MACE-MPA-0 (machine-learned potential) predicts that cubic cesium silver antimony chloride has a volume per atom of 32 Å³/atom. When Cs2AgSbCl6 (Fm-3m) is measured, the volume is 30.32 Å³/atom (213 K, diffraction).

r2SCAN meta-GGA predicts that Y2PdAg (P4/mmm) has a volume per atom of 23 Å³/atom.

PET-OMat-S (machine-learned potential) gives Na2SnGeCl6 (R3) a volume per atom of 31 Å³/atom.

MS-PBEl gives Li2CaOSe (P4/mmm) a volume per atom of 16 Å³/atom.

r²SCAN-L gives CaScCu2Pb2 (P-3m1) a volume per atom of 22 Å³/atom.

PET-OMAD-S (machine-learned potential) predicts that TaW (Fd-3m) has a volume per atom of 17 Å³/atom.

HSE03 predicts that ZrNi2Zn3 (P6/mmm) has a volume per atom of 14 Å³/atom.

PET-OMAD-S (machine-learned potential) predicts that CaCuZn (Imma) has a volume per atom of 18 Å³/atom.

PET-OMat-S (machine-learned potential) gives indium tantalate (Cmmm) a volume per atom of 13 Å³/atom. Experiment gives InTaO4 (P2/c) a volume of 11.98 Å³/atom (diffraction).

r2SCAN meta-GGA gives Na2HgTe (Fm-3m) a volume per atom of 27 Å³/atom.

HSE06 hybrid DFT predicts that CaYZn2 (Fm-3m) has a volume per atom of 24 Å³/atom.

DFT (PBEsol) gives Ta4Cu3 (P6/mmm) a volume per atom of 15 Å³/atom.